DFT results

CuAsS$_4$ in C2/m by HSE06+D3(BJ) -> theoretical E$_g$ 0.00 eV
YbRuO$_3$ in Pnma by PBEsol (remark: doubtful) -> net spin moment 0.37 Bohr magnetons per atom
chalcopyrite CdSnP2 in I-42d, -1% biaxial strain in the (100) plane by HSE06 -> effective mass of electrons 0.09 m₀; vs experiment: unstrained CdSnP2 (I-42d): electron mass = 0.035 m_e (density-of-states)
TiMoSn$_2$S$_8$ in P2/m by rev-vdW-DF2 -> V/N 20.9 A^3/atom
2H-VS2 in P63/mmc by rev-vdW-DF2 -> K$_0$ 51 GPa
Ti3Ir2Cu2Al in Pmm2 by PET-OMat-S (machine-learned potential) -> lowest zone-centre optic mode frequency (negative when imaginary) -32.66 1/cm
La$_2$Ir$_5$PtCd in Cm by BEEF-vdW -> theoretical E$_g$ 0.00 eV
Hf4IrRhCo2 in Amm2 by MACE-MPA-0 (machine-learned potential) -> lowest zone-centre optic mode frequency (negative when imaginary) 39.58 1/cm
RbAlS2 in C2/c by r2SCAN+D3(BJ) -> effective mass of electrons 0.34 m₀
MgCo2AsP in I4mm by PBEsol -> density of states within about 0.2 eV of the Fermi energy 0.629 states/eV per atom
rhombohedral perovskite LaNiO$_3$ by r²SCAN -> density of states within about 0.2 eV of the Fermi energy 0.301 states/eV per atom
LiMnIrO6 in P-31m by r²SCAN (remark: doubtful: the average over energy may be far from the value at the Fermi level itself, and can even change the other way) -> density of states within about 0.4 eV of the Fermi energy 0.539 states/eV per atom, spin polarization ratio near the Fermi energy 43.16 %
PdAgZnIn in F$\bar{4}$3m by PBEsol -> single-crystal elastic constant C44 49.14 GPa, Poisson's ratio ν$_H$ in the Hill approximation 0.422
TiTaCo3Ir in R3m by HSE06 (remark: doubtful: it includes the strain energy of another functional's geometry) -> formation energy per atom -0.36 eV atom⁻¹
fcc elemental ruthenium by MACE-MPA-0 (machine-learned potential) -> V/N 14.0 A^3/atom; vs experiment: Ru (P63/mmc): volume = 13.55 Å³/atom (diffraction)
V$_5$Te$_4$ in I4/m by HSE06 (remark: doubtful) -> net spin moment 0.11 Bohr magnetons per atom